First-principles data

HISS predicts that Ti2Co3Ge [#194] has a density of states within about 0.4 eV of the Fermi level of 0.538 states/eV per atom.
HISS gives PbS2 [Pnnm] a computed smallest direct gap of 1.946 eV.
GGA-PBEsol predicts that tetragonal germanium disulphide [#122] has a shear modulus (Hill average) of 13.84 GPa, a Young's modulus (Hill average) of 34.10 GPa, an elastic constant C11 of 40.89 GPa, an elastic constant C12 of -1.55 GPa, an elastic constant C13 of 23.23 GPa and an elastic constant C33 of 40.90 GPa. Measurements on GeS2 (amorphous) find a shear modulus of 8.9 GPa and a Young's modulus of 20 GPa.
r2SCAN+D3(BJ) predicts that the (100) surface of NaCuF3 [Pnma] (5.6 Å film) (remark: doubtful: it includes the strain energy of another functional's geometry) has a surface energy of 0.5 J/m².
r²SCAN predicts that the calcium carbonate-IIIb (100) surface (film 8.7 angstroms in thickness) has a computed smallest direct gap of 5.197 eV.
PET-OMat-S (machine-learned potential) gives Mo4As5P [#8] a volume of 17 Å³ per atom.
TPSS predicts that a 2D slab of bismuth selenide bromide [#156] (2L) has a mean electron effective mass of 0.26 electron masses.
MACE-MPA-0 (machine-learned potential) gives MgPb4S4Se [#12] a volume of 26 Å³ per atom.
GGA-PBEsol gives the (110) surface of Y3CoTe [P21/m] (3.5 Å film) a surface energy of 1.1 J/m².
r²SCAN predicts that a titanium-on-platinum substitution in L10 NiPt [#123] (1 of 16 replaced) has a density of states within about 0.4 eV of the Fermi level of 0.959 states/eV per atom, a spin polarisation near the Fermi level of -55.50 %, a net spin moment of the cell of 17.7 μB and a largest spin moment on one atom of 0.929 μB.
EV93 gives the Sc4GeO8 (100) surface [#12] (film 10.1 angstroms in thickness) an electron affinity of 3.3 eV.
PBEsol+DMFT predicts that a (10-10) film of Rh2In2Sn (about 8 Å thick (on the ordered crystal's own axes), with Pb for the outermost In) has a largest lasting moment of a d shell in the paramagnet of 0.052 μB, a largest instantaneous moment of a d shell of 1.146 μB and a mass enhancement of the quasiparticles of 1.079.
PBEsol+SOC predicts that LaCo2 [P6/mmm] has a density of states within about 0.2 eV of the Fermi level of 1.006 states/eV per atom, a largest spin moment on one atom of 0.769 μB and a largest orbital moment on one atom, in size of 0.058 μB.
HSE predicts that MgSe [Cm] has a lattice constant a of 7.300 Å, a lattice constant b of 4.214 Å, a lattice constant c of 10.52 Å, a density of 3.267 g/cm³, a mean distance to the nearest neighbour of 2.573 Å and a mean distance from Se to its 4 nearest neighbours of 2.574 Å. Measurements on MgSe (rock salt, Fm-3m) find a density of 4.2 g/cm³.
SevenNet-l3i5 (machine-learned potential) gives a chlorine-on-selenium substitution (site 2 of 4) in a sheet of Hf2ZrTiSe8 (1 of 16 replaced) a substitution energy of -0.9 eV.
HSE gives a neutral H interstitial in RbKPb2I6 [R3] (30-atom cell) a computed widest gap near the Fermi level of 2.451 eV and a computed gap between filled and empty levels of 0.000 eV.
TPSS predicts that MoPt2 [#12] has a density of states within about 0.4 eV of the Fermi level of 0.599 states/eV per atom.
rev-vdW-DF2 predicts that MoIr2 [#141] (remark: doubtful: it includes the strain energy of another functional's geometry) has a formation energy of -0.3 eV per atom.
HSE12s gives brookite titanium(IV) oxide [#61] a computed band gap of 4.2 eV. In the lab, it shows a band gap of 3.2 eV (brookite, approximate).
r²SCAN predicts that clinopyroxene LiFeSi2O6 [#15] (remark: not the ground state; doubtful: two programs disagree under PBEsol) has a computed band gap of 2.0 eV.
LDA predicts that the TaV2Fe3 (101) surface [#123] (film 10.7 angstroms in thickness) has a work function of 4.2 eV.
HSE gives a neutral vacancy on the tellurium sublattice in a sheet of GeTiTe3 (30-site supercell, all Δμ = 0 relative to the elemental phases) (remark: doubtful: it includes the strain energy of another functional's geometry) a formation energy of -1.3 eV.
r²SCAN predicts that CsRbSc2S4 [Pm] has an energy of mixing from CsScS2 and RbScS2 in the R3m structure of 5.310 meV/atom.
GGA-PBEsol gives a neutral zinc self-interstitial in strontium zincate [#152] (36-atom supercell) a computed widest gap near the Fermi level of 1.533 eV and a computed gap between filled and empty levels of 1.533 eV. As measured, SrZnO2 (Pnma) has a band gap of 3.95 eV (nanostructure, optical absorption edge).
r2SCAN+D3(BJ) predicts that Sn5Ge6Si5 [#156] has a density of states within about 0.4 eV of the Fermi level of 0.109 states/eV per atom.
r²SCAN predicts that Zr4PdAu [#123] has a lattice constant a of 3.317 Å, a lattice constant c of 11.22 Å, a density of 8.987 g/cm³, a mean distance to the nearest neighbour of 2.941 Å and a shortest distance between two atoms of 2.898 Å.
HSE predicts that neutral antisite gold on the nickel sublattice in Ni2AuGa [#123] (32-atom supercell) has a density of states within about 0.4 eV of the Fermi level of 0.167 states/eV per atom.
GGA-PBEsol gives a neutral vacancy on the oxygen sublattice (site 5 of 5) in Sr3CaFe4O12 [#38] (40-site supercell, all Δμ = 0 relative to the elemental phases) a formation energy of 1.8 eV.
r²SCAN gives RbLiZnS2 [#22] a volume of 22 Å³ per atom.
MACE-MPA-0 (machine-learned potential) gives a neutral vacancy on the lithium sublattice in Cs2Li2ThSe4 [#12] (27-site supercell, all Δμ = 0 relative to the elemental phases) a formation energy of 1.9 eV.
rev-vdW-DF2 gives orthorhombic copper metagermanate a formation energy of -1.3 eV per atom.
MACE-MPA-0+D3(BJ) (machine-learned potential) predicts that GaAlSe3 [C2/m] has a volume of 24 Å³ per atom.